[HSE06+D3] AsSe₂ [C2/m, No. 12]: calculated lowest direct band-gap energy E_dir = 1.307 eV
[DFT-r2SCAN] wurtzite-derived zinc silicon nitride, copper dopant on a zinc site, 1 in 8: lattice constant a = 5.216 Å, unit cell dimension b = 6.274 Å, c = 5.017 Å, ⟨d⟩ from the doped site to its 4 NNs = 2.047 Å, ΔV_atom/V_atom = -0.140 %
[r²SCAN+D3(BJ)] NbF4 [I4/mmm]: formation energy from the elements = -3.16 eV per atom
[DFT-HSE06] high-pressure δ-vanadium pentoxide: calculated maximum bandgap in the neighbourhood of the Fermi energy = 2.780 eV, calculated energy gap between occupied and unoccupied states = 2.780 eV [experiment: V2O5 (Pmmn): band gap 2.2 eV]
[v2-sregTM] NiAs-type aluminum phosphide [P6₃/mmc, No. 194], neutral phosphorus self-interstitial, 48-atom cell: electronic density of states near the Fermi level (within about 0.4 eV) = 0.126 states/eV per atom
[PET-OMat-S (machine-learned potential)] Rb₃KAg₂P₂ [Pm, No. 6], cadmium dopant on a silver site, 1 in 8: ΔE_sub = 0.35 eV
[SevenNet-l3i5 (machine-learned potential)] Sc₄Nb₄Bi₃As [Amm2, No. 38]: formation energy from the elements = -0.42 eV per atom
[PET-OMat-S (machine-learned potential)] La₃Au₃Al₄Ga₂ [Cm, No. 8]: formation energy from the elements = -0.63 eV per atom
[MS0] KRhTe2 [R3m], Sn substituting for Rh, 1 in 7 (remark: doubtful: it includes the strain energy of another functional's geometry): ΔE_sub = 1.21 eV
[DFT-r2SCAN] Co₂AgS₄ [I4₁/amd, No. 141], boron dopant on a sulfur site, 1 in 16: electronic density of states near the Fermi level (within about 0.4 eV) = 0.365 states/eV per atom
[DFT-HSE06] GdNi₂O₄ [I4₁/a, No. 88]: electronic density of states near the Fermi level (within about 0.4 eV) = 0.064 states/eV per atom, spin polarisation near the Fermi level = -100 %, maximum spin magnetic moment on a single atom = 6.944 μ_B
[rev-vdW-DF2] periclase (magnesium oxide): volume per atom = 9.4 Å^3/atom [experiment: volume 9.35 Å³/atom (300 K, diffraction)]
[DFT-r2SCAN] Fe₄Pt₂Ni [I4mm, No. 107]: electronic density of states near the Fermi level (within about 0.4 eV) = 0.705 states/eV per atom, spin polarisation near the Fermi level = -44.13 %, maximum spin magnetic moment on a single atom = 3.024 μ_B
[SevenNet-0+D3(BJ) (machine-learned potential)] Zn₂Al₃InSi₂N₈ [C2, No. 5]: transverse acoustic velocity v_T in polycrystalline form = 4.483 km s⁻¹, θ_D^el = 669.6 K
[r²SCAN+rVV10] CaCoSi [P4/nmm, No. 129], (100)-oriented surface, 17.4 Å film: specific surface energy = 1.56 J/m^2
[HISS] BaSrMg2Co2Ga4 [P4/mmm]: electronic density of states near the Fermi level (within about 0.4 eV) = 0.475 states/eV per atom
[PET-OMat-S (machine-learned potential)] HfCu₂ [P6/mmm, No. 191], (112̄0)-oriented surface, 6.3 Å film: specific surface energy = 1.77 J/m^2
[DFT-r2SCAN] Mg3WO6 [P21/c], (010) surface, 10.6 Å film: electron affinity = 2.86 eV
[DFT-r2SCAN] CsLiCl₂ [P4/nmm, No. 129], tellurium dopant on a chlorine site (6-fold site), 1 in 16: lattice constant a = 4.943 Å, c = 9.628 Å, mean distance between the dopant and the closest atom = 2.759 Å, ΔV_atom/V_atom = 3.052 %
[DFT-r2SCAN] Rh₅In₆ [Immm, No. 71], (001)-oriented surface, 20.3 Å film: specific surface energy = 1.13 J/m^2
[DFT-HSE06] Cs₄Pb₂Cl₄IBr₃ [Amm2, No. 38]: volume per atom = 43.0 Å^3/atom
[DFT-PBEsol] SrTi4O8 [R-3m], Hf substituting for Ti (site 1 of 2), 1 in 8: ΔE_sub = -0.29 eV
[r²SCAN+D3(BJ)-ATM] Rb₃TiCl₆ [R3̄, No. 148]: maximum spin magnetic moment on a single atom = 0.877 μ_B
[HISS] Mg2SiO4 [Cmc21], Na substituting for Si, 1 in 6 (remark: doubtful): calculated maximum bandgap in the neighbourhood of the Fermi energy = 4.493 eV, calculated energy gap between occupied and unoccupied states = 0.121 eV, total spin magnetic moment of the cell = 1 μ_B, maximum spin magnetic moment on a single atom = 0.761 μ_B [experiment: undoped Mg2SiO4 (forsterite, Pnma): band gap 7.8 eV]
[r²SCAN+rVV10] Cd₃S₂Te [P6₃mc, No. 186], (101̄0)-oriented surface, 11.1 Å film: electron affinity = 4.26 eV
[r²SCAN+rVV10] NbMoS₂Se₂ [Imm2, No. 44]: lattice constant a = 3.322 Å, unit cell dimension b = 25.38 Å, c = 5.750 Å
[MVS] UPAs [P4/nmm, No. 129], (100)-oriented surface, 3.8 Å film: net spin moment = 0.67 μB/atom
[DFT-PBEsol] Ir₇Rh₃ [C2/m, No. 12], (010)-oriented surface, 5.7 Å film: electronic density of states near the Fermi level (within about 0.2 eV) = 1.363 states/eV per atom
[DFT-PBEsol] Mg₂ZnN₂ [C2/m, No. 12], (100)-oriented surface, 18.5 Å film: calculated lowest direct band-gap energy E_dir = 0.745 eV
[DFT-PBEsol] SrAg2GaSi, (100) film, about 9 Å thick (on the ordered crystal's own axes), with Zn for the outermost Ag: electronic density of states near the Fermi level (within about 0.2 eV) = 0.428 states/eV per atom
[DFT-PBEsol] MgPb2S2Se [P3m1]: formation energy from the elements = -0.79 eV per atom
[BEEF-vdW] TaSi₃Ge₄ [P4̄3m, No. 215]: incompressibility = 67 GPa